First-principles data

Within GGA-PBEsol, Ni3PtCo3W (P-4m2) (+2% uniaxial strain along [110]) is found to have a calculated energy gap of 0.0 eV.
Within LDA (VWN), SnZrSr2O6 (I4/m) (-0.8% uniaxial strain along [001]) is found to have a calculated energy gap of 4.1 eV.
tetragonal SrTiO3 (I4/mcm) was studied in HSE06+D3(BJ)-ATM, where its calculated energy gap equals 3.5 eV. Experiment gives it a band gap of 3.22 eV (perovskite, single crystal, 8 K, photoluminescence).
Within HSE, Li4Cl3Br (R-3m) is found to have a calculated energy gap of 6.3 eV.
Within GGA-PBE, Cd3S2Se (P3m1) (-1% uniaxial strain along [0001]) is found to have a calculated energy gap of 0.7 eV.
Within GGA-PBE, Al4LuCaGe4 (P2/m) (on the lattice of SrLuAl4Ge4) is found to have a calculated energy gap of 0.0 eV.
SbB2As3 (P-6m2) (-1% biaxial strain in the (0001) plane) was studied in PBE+D3(BJ), where its calculated energy gap equals 0.0 eV.
Al2AsBi (R3m) was studied in r²SCAN (remark: doubtful: the gap is so narrow that the bands may be crossed or inverted), where its calculated energy gap equals 0.1 eV.